Simulation summary

Li3PO4 (I-42m); r²SCAN; volume 10 Å³/atom; vs lab value: Li3PO4 (Pnma): volume 9.89 Å³/atom (diffraction)
Hf5Ge3Si (P63/mcm); r²SCAN; volume 18 Å³/atom
monoclinic AsGa16In8N23 (Pm, No. 6); HSEsol; volume 13 Å³/atom
rhombohedral Cs4F9LiO3SnW (R3m, No. 160); r²SCAN; volume 18 Å³/atom
orthorhombic GeO3Zn (Pnma, No. 62); r²SCAN; volume 9 Å³/atom
trigonal B17Si3Ti10 (P-3m1, No. 164); r²SCAN; volume 10 Å³/atom
cubic MoSi63 (P-43m, No. 215); r²SCAN; volume 20 Å³/atom
triclinic C8Mo15Y (P1, No. 1); r²SCAN; volume 13 Å³/atom